Task: estimate the MACE-MPA-0 (machine-learned potential) result for LiBa4TaNb2O12 (I4/mmm, No. 139).
Answer: formation energy -2.96 eV/atom

Task: estimate the DFT-PBEsol result for K5AuP2 (R-3m, No. 166).
Answer: formation energy -0.36 eV/atom

Q: What does hybrid DFT (HSE06) give for Hg3S2Se (R3m, No. 160)?
A: The formation energy is -0.26 eV/atom.

Q: What does DFT-PBEsol give for RuMn2Al3 (P4/mmm, No. 123)?
A: The formation energy is -0.36 eV/atom.

Task: estimate the PET-OMat-S (machine-learned potential) result for Hf3TiAu6 (Amm2).
Answer: formation energy -0.50 eV/atom

Task: estimate the DFT (r2SCAN) result for MnWC2 (P63/mmc, No. 194) (remark: doubtful: a missing or small moment may come from starting with too little spin, or none).
Answer: formation energy 0.11 eV/atom

Q: What does r2SCAN+D3(BJ) give for Pt2S2SeTe (P21/m, No. 11)?
A: The formation energy is -0.44 eV/atom.

Q: What does DFT (r2SCAN) give for UPd5Al2 (I4/mmm, No. 139)?
A: The formation energy is -0.81 eV/atom.

Task: estimate the SOGGA11 result for TaV3Ge8 (Immm, No. 71) (remark: doubtful: it includes the strain energy of another functional's geometry).
Answer: formation energy -0.23 eV/atom

Task: estimate the DFT (LDA) result for PtTe2 (P63/mmc, No. 194) (remark: doubtful: it includes the strain energy of another functional's geometry).
Answer: formation energy -0.14 eV/atom
Measurements on PtTe2 (P-3m1) find a formation enthalpy of -81 kJ/mol (powder, 298.15 K, calorimetry).

Q: What does SCAN give for Mg2AgO6I (R3) (remark: doubtful: it includes the strain energy of another functional's geometry)?
A: The formation energy is -1.48 eV/atom.

Q: What does PBE+U give for V2S3O9 (P1, No. 1)?
A: The formation energy is -1.95 eV/atom.